Computed values

formula; space group; theory; heat of formation [eV atom⁻¹]; measured
MnGeO₄; #30; r²SCAN; -1.9; -
UFeSi2; Cmcm; r²SCAN; -0.4; -
Au₂SrGeSe₄; #23; r2SCAN+rVV10; -0.7; -
ferruccite (sodium borofluoride); #63; r2SCAN0; -3.3; formation enthalpy -1844.7 kJ/mol (298 K)
MnZnPN₃; #9; r2SCAN+rVV10; -0.6; -
GaBe₂PTe₂; #186; r²SCAN; -0.5; -
K2HgPt2Te4; C2/m; PBE; -0.5; -
MgOs2O6; P312; r²SCAN; -1.5; -
FeCuBi₂O₆; #146; r2SCAN+U; -1.3; -
Ag₂TlKS₂; #6; r2SCAN+rVV10; -0.5; -
barium zinc tantalum oxide; #71; r2SCANh; -3.1; -
FeMn₃Sb₄; #194; r²SCAN; -0.1; -
lanthanum cobaltate; #14; r2SCAN+U; -2.5; LaCoO3 (R-3c): formation enthalpy -1232 kJ/mol (powder, 298.15 K, acid solution calorimetry)
LiFe2Ni6Ge4; P6/mmm; r²SCAN; -0.2; -
AlLiRb₂F₆; #166; r2SCAN0; -3.5; -
Sr₃NCl₃; #221; r2SCAN+rVV10; -2.1; -